Simulation summary

crystal	space group	functional	remark	result	measured
tetragonal CeC2	-	LDA	-	atomic volume 14 Å^3/atom	volume = 16.21 Å³/atom (diffraction)
downeyite (SeO2)	-	r2SCAN0	-	formation energy per atom -0.6 eV/atom	formation enthalpy = -230 kJ/mol (298 K)
AlB2-type TaB2	P6/mmm	revPBE	-	C33 428 GPa; C44 200 GPa; C66 220 GPa	-
rock-salt YbS	Fm-3m	BEEF-vdW	-	lattice parameter a 5.668 Å	a = 5.677 Å (diffraction)
MnGeP2 chalcopyrite	-	rev-vdW-DF2	in its own antiferromagnetic order	net spin moment 0.0 Bohr magnetons per atom	-
MnPSe3	R-3, no. 148	HSEsol	-	formation energy per atom -0.6 eV/atom	-
AlB2-type YB2	-	vdW-DF-cx	-	lattice parameter a 3.286 Å; lattice parameter c 3.837 Å	a = 3.298 Å (AlB2 type)
Co2SiO4	Pnma	r2SCAN+D4	-	C33 307 GPa; C44 61.6 GPa; C66 49.6 GPa	-
GdC2	I4/mmm, no. 139	MACE-MPA-0 (a learned potential that was trained on PBE), at its own relaxed structure and not DFT's	-	atomic volume 15 Å^3/atom	-
β-MnS	-	HSE06+D3	-	calculated Eg 3.3 eV	-
Mg7Si4O16H2	C2, no. 5	RPBE	-	formation energy per atom -2.4 eV/atom	-
YbNaS2	R-3m, no. 166	PBEsol	in its own antiferromagnetic order	net spin moment 0.0 Bohr magnetons per atom	saturation moment per atom = 0.4 μB (in a saturating field, in the basal plane, high-field magnetization)
cubic AlP	-	PBE+D3	of the electrons alone, at long wavelengths	refr. index 2.84; double refraction 0.000	refractive index = 3.027 (at 506 nm, at the band gap energy)
D022 Al3Nb	-	vdW-DF2	-	formation energy per atom -0.4 eV/atom	-
InN	-	HSEsol	-	calculated min. direct gap 0.74 eV	band gap = 0.7 eV (wurtzite, 298 K, approximate)
Sn2BaS5	Pccn, no. 56	HSEsol	-	atomic volume 25 Å^3/atom	volume = 25.21 Å³/atom (293 K, diffraction)